Computed values

r2SCAN+SOC gives a (010) surface slab of W2GeSi3 (film thickness ca. 12 Å, Miller indices {110} in the underlying tetragonal lattice, Pt substitution at the outermost Ge positions) a calculated band gap of 0.00 eV.
PBE+D3 gives a (10-10) slab of LiCd (space group R-3m) (6.1 Å thin film) (remark: doubtful: it includes the strain energy of another functional's geometry) a surface energy of 0.85 J/m2.
r2SCAN gives the neutral Va_Ga defect in Sc4GaN5 (space group R-3m) (40-atom supercell) (remark: doubtful: the moment doesn't fit the electron count, so bands are partly filled on this k-mesh) a calculated widest gap near the Fermi level of 0.818 eV and a calculated gap between filled and empty levels of 0.000 eV.
As measured, undoped V2O5 (Pmmn) has a band gap of 2.3 eV. PBE gives the neutral Va_V defect (5-fold site) in V2O5 (space group Pnma) (28-atom supercell) a calculated widest gap near the Fermi level of 1.002 eV and a calculated gap between filled and empty levels of 0.143 eV.
PBEsol gives a (010) slab of SrScSn2Si2 (space group Amm2) (6.4 Å thin film) a work function of 3.58 eV.
PBEsol predicts that SnSi2O6 (space group C222) has a formation energy of -2.35 eV/atom.
PBEsol gives the neutral Va_O defect (site 1 of 2) in BaSrTi2O6 (space group I4mm) (30-atom supercell) a mean outward shift of the defect site's first shell of neighbours of 0.098 Å and a largest shift of a host atom of 0.195 Å.
r2SCAN predicts that Heusler Ni2MgSn has a density of states within about 0.2 eV of the Fermi level of 0.481 states/eV per atom and a mean Fermi velocity of 6.695 10⁵ m/s.
PBE gives MnFePdNi2Pt3 (space group Amm2) a formation energy of -0.24 eV/atom.
r2SCAN+rVV10 gives a (010) slab of TaVO5 (space group P21/m) (3.7 Å thin film) (remark: doubtful: it includes the strain energy of another functional's geometry) a surface energy of 0.73 J/m2.
PBE gives Bi5SbNi6 (space group R32) a density of states within about 0.4 eV of the Fermi level of 0.607 states/eV per atom.
PET-OMat-S (machine-learned potential) predicts that Pb2Si4C5Ge (space group Cm) has a bulk modulus of 130 GPa.
PBE predicts that the Fe_In defect (next to 2 As, 1 P and 1 Sb) in In6SbAs2P3 (space group P31m) (sublattice concentration 1/18) has a substitution energy of 1.33 eV.
r2SCAN+rVV10 predicts that a (110) surface slab of AuGaAl (ca. 11 Å thick) has a work function of 4.70 eV.
PBEsol predicts that a sheet of Cr2Br5Cl has a mean distance to the nearest neighbour of 2.423 Å, a height between the outermost atoms of 2.888 Å, a lattice constant a of 6.275 Å, a lattice constant b of 10.71 Å, a mean distance from Cl to its 2 nearest neighbours of 2.334 Å and a mean distance from Br to its 2 nearest neighbours of 2.476 Å.
LDA gives the (11-20) surface of Sr2N (space group R-3m) (3.8 Å film) (remark: doubtful: it includes the strain energy of another functional's geometry) a surface energy of 0.51 J/m2.
r2SCAN+D3(BJ)-ATM gives N substituting for O (site 3 of 3) in GeSi3O8 (space group Cmmm) (1 in 32) a calculated widest gap near the Fermi level of 3.292 eV and a calculated gap between filled and empty levels of 1.630 eV.
PBEsol gives a (100) slab of Pd2GeSi (space group P21) (14.8 Å thin film) a density of states within about 0.2 eV of the Fermi level of 0.354 states/eV per atom.
LDA gives Ti2CN (space group R-3m) a lattice constant a of 2.980 Å and a lattice constant c of 14.63 Å.
LDA gives Sb4Se3Te3 (space group C2/m) (remark: doubtful: it includes the strain energy of another functional's geometry) a formation energy of -0.18 eV/atom.
MACE-MPA-0 (machine-learned potential) predicts that the Sb_Ti defect in brookite TiO2 (space group Pbca) (sublattice concentration 1/16) has a substitution energy of 5.43 eV.
PBEsol predicts that Ag substituting for Ir in IrRh2Sn (space group I4/mmm) (1 in 8) has a substitution energy of -0.51 eV.
r2SCAN+rVV10 gives a sheet of CuCrBr4 (space group P2/m) (1 layer) a calculated band gap of 0.00 eV.
Experimentally, bulk SrCuO2 (Cmcm) has a band gap of 1.42 eV (single crystal, 300 K, polarized absorption). optB86b-vdW gives a (001) slab of SrCuO2 (space group Cmcm) (8.0 Å thin film) a calculated band gap of 0.56 eV.
HSE06@PBE gives a 2D slab of MoSeTe (space group P-3m1) (N = 2 layers) a calculated band gap of 1.49 eV.
PBEsol predicts that Ga substituting for Cr in rutile CrO2 (space group P42/mnm) (1 in 8) has a density of states within about 0.4 eV of the Fermi level of 0.368 states/eV per atom, a spin polarisation near the Fermi level of 97.92 %, a net spin moment of the cell of 13 μB and a largest spin moment on one atom of 2.021 μB.
PET-OMat-S+D3(BJ) (machine-learned potential) predicts that perovskite RbMnF3 (space group Pm-3m) (remark: not the ground state) has a volume of 15.7 Å³/atom.
PBEsol predicts that GdYPt2Bi2 (space group R3m) has a largest spin moment on one atom of 6.816 μB.
LDA gives the Ag_Ni defect (next to 4 Ni and 6 Si) in CoNi3Si4 (space group Pmn21) (Ag doping level: 8.33%) a density of states within about 0.4 eV of the Fermi level of 0.297 states/eV per atom.
PBEsol gives ScGaYAlN4 (space group Pm) a calculated band gap of 1.78 eV.
PBEsol predicts that PtPdSi2 (space group Pmc21) has a bulk modulus of 183 GPa.
PBE gives Sc3InN4 (space group Cmmm) a bulk modulus of 188 GPa.